First-principles data

AuZn2SbO4 (P2/m); DFT-PBEsol; average Zn-site bond length (4 nearest neighbors): 2.070 Å
Pb4Mg4S7Se (Cm), +1% (100) biaxial strain; WC; electron effective mass: 0.55 m0
YSc5N6 (P-3m1); DFT (LDA); a: 3.178 Å; lattice constant c: 15.57 Å; density: 4.848 g cm⁻³; avg. NN distance rNN: 2.239 Å
SnGeSi4P8 (Pm); DFT-PBE; average first-shell bond length around the P site: 2.344 Å
BaSrZr2O6 (P4/mmm), uniaxial strain ∥ [001]: +2.4%, transverse dimensions constant; DFT-r2SCAN; computed smallest direct gap: 3.722 eV
LaMn2Li3 (P6/mmm); WC (remark: not the ground state); density of states N(E) averaged over approximately EF ± 0.2 eV: 0.910 states/eV per atom; spin polarization near the Fermi level: -36.43 %; highest spin moment of any atom: 3.317 Bohr magnetons
Co4GeSi3 (R3), pressurized to 5 GPa; DFT-PBE; ΔV/V0: -2.258 %
Zn4WO7 (F-43m), -1% biaxial strain in the (111) plane; DFT (LDA); mean atomic volume: 12 Å3/atom
zincite (ZnO); DFT-PBE; bulk modulus B0: 129 GPa; vs lab value: bulk modulus 143.5 GPa (zincite, single crystal, 298 K, adiabatic)
CdSnMgO3 (P4mm), pressurized to 6 GPa; PBE+D3(BJ); ΔV/V0: -7.844 %
W2SSe3 (P-6m2); DFT (LDA) (remark: doubtful: it includes the strain energy of another functional's geometry); formation energy: -0.7 eV atom⁻¹
H2NiSeO5 (C2/c); DFT-PBE (remark: doubtful); directionally averaged hole effective mass (harmonic mean): 5.099 m0
spinel MgGa2O4 (Fd-3m), -1% (001) biaxial strain; DFT-PBEsol; density: 5.210 g cm⁻³; avg. NN distance rNN: 1.973 Å; minimum first-shell distance around O: 1.966 Å; longest O bond length in the first coordination shell: 2.012 Å; strain along the (001) plane normal: 1.228 %; vs lab value: unstrained MgGa2O4 (spinel, Fd-3m): density 5.298 g/cm³ (X-ray density)
TiBr2, isolated sheet, uniaxially strained by +2.4% along a shortest lattice vector, transverse dimensions unchanged; DFT-r2SCAN; electron affinity χ: 4.3 eV
Bi3AlO6 (R3); SevenNet-l3i5 (machine-learned potential); elastic stiffness c44: 24.09 GPa; isotropic Poisson ratio (VRH): 0.422; polycrystalline longitudinal sound velocity: 3.631 km s⁻¹; transverse sound velocity vt of the polycrystalline aggregate: 1.335 km s⁻¹; ΘD (elastic): 185.1 K
w-BN (P6_3mc), +1% (10-10) biaxial strain; HSE06+D3(BJ); computed smallest direct gap: 9.881 eV; vs lab value: BN (hexagonal layered, P63/mmc): smallest direct gap 6.36 eV (film, 300 K, photocurrent excitation spectroscopy)